DFT results

Calculations on tetragonal B₂NP in P4̄m2 with r2SCAN+D3(BJ) yield a static dielectric constant of 9.8. Calculations on tetragonal Pb₂AlNbO₆ in P4/mmm with MACE-MPA-0 (machine-learned potential) yield a VRH shear modulus G of 91.25 GPa, a VRH Young's modulus of 231.4 GPa, a c11 of 293.7 GPa, a c12 of 104.6 GPa, a c13 of 113.7 GPa and a c33 of 247.8 GPa. With HSE06, we obtain for tetragonal Ti₃AlN in P4/mbm (remark: doubtful: it includes the strain energy of another functional's geometry) a heat of formation of -1.01 eV atom⁻¹. Calculations on tetragonal SrCdAg₅ in I4̄m2 with PBEsol (remark: doubtful) yield a N(E) within ~0.2 eV of EF of 0.412 states/eV per atom. Measurements on Li2O (Fm-3m) find a volume of 8.22 Å³/atom (diffraction). Calculations on Li2O in Fm-3m with PBEsol yield a volume per atom of 8.0 Å³ per atom. Calculations on YInAl2N4 in I-4 (+1.5% biaxial strain in the (001) plane) with PBEsol yield a volume per atom of 13.2 Å³ per atom. Calculations on BiSbO4 in Cmc21 with PBEsol yield an incompressibility of 99 GPa. With r2SCAN+D4, we obtain for monoclinic NaZn₂AlSe₃S in Cm (remark: doubtful) a harmonic mean of the directional hole effective masses of 0.949 m₀. Calculations on trigonal B₃P₂Sb in P3m1 (+0.75% biaxial strain in the (0001) plane) with revTPSS yield a calculated minimum direct band gap of 1.439 eV. With PBEsol, we obtain for orthorhombic MgAlInS₄ in P222 an orientationally averaged electronic relative permittivity εr,∞ of 5.197 and a n∞ (orientational average) of 2.280. With r2SCAN+D3(BJ), we obtain for rhombohedral BiInSb₂S₆ in R3m (remark: without LO-TO splitting) a highest phonon wavenumber at q = 0 (without LO–TO splitting) of 289 cm^-1. With r2SCAN+SOC, we obtain for orthorhombic Ta₂TiVSi₄ in Pmm2 a volume per atom of 14.9 Å³ per atom. Calculations on orthorhombic YGa₃N₄ in Pmm2 with r2SCAN (remark: without LO-TO splitting) yield a highest phonon wavenumber at q = 0 (without LO–TO splitting) of 695 cm^-1. With SCAN+rVV10, we obtain for trigonal Pt₉Al₂Sn in P3̄m1 a volume per atom of 14.7 Å³ per atom. With PET-OMAD-S+D3(BJ) (machine-learned potential), we obtain for MgZn3S3Te in P3m1 a VRH shear modulus G of 21.95 GPa, a VRH Young's modulus of 59.14 GPa, a c11 of 93.34 GPa, a c12 of 50.77 GPa, a c13 of 41.27 GPa and a c33 of 131.1 GPa. Calculations on ScAuOSe in Cmme with r2SCAN yield a volume per atom of 17.1 Å³ per atom. Calculations on tetragonal Cu₂PdZn₃ in P4/mmm with rVV10 (remark: doubtful: it includes the strain energy of another functional's geometry) yield a heat of formation of -0.20 eV atom⁻¹. With revTPSS, we obtain for tetragonal Sr₃CaNi₄C₄ in I4̄2m a N(E) within ~0.4 eV of EF of 0.456 states/eV per atom. Calculations on cubic ZnCdGa₄O₈ in F4̄3m with r2SCAN yield a theoretical density of 6.315 g/cm³, a ⟨dNN⟩ of 2.005 Å, an a-axis length of 8.504 Å, a mean separation ⟨d⟩ between zinc and its 4 closest neighbors of 2.019 Å and a mean separation ⟨d⟩ between cadmium and its 4 closest neighbors of 2.105 Å. Calculations on triclinic ZnGaAlS₃O in P1 with SevenNet-0 (machine-learned potential) yield an incompressibility of 51 GPa. With LDA+U, we obtain for LaGdLu2Co4Si4 in Imm2 (remark: doubtful: it includes the strain energy of another functional's geometry) a mixing energy relative to LaLuCo₂Si₂ and GdLuCo₂Si₂ in the Imma structure of 6.661 meV per atom. Calculations on TaIr2In in I4/mmm with r2SCAN+SOC yield a volume per atom of 16.2 Å³ per atom. With PET-OMAD-S+D3(BJ) (machine-learned potential), we obtain for KLiBeTe2 in P3m1 a heat of formation of -0.70 eV atom⁻¹. Calculations on HfV3P2 in I4mm (+1.5% biaxial strain in the (110) plane) with PET-OMAD-S (machine-learned potential) yield a volume per atom of 13.9 Å³ per atom.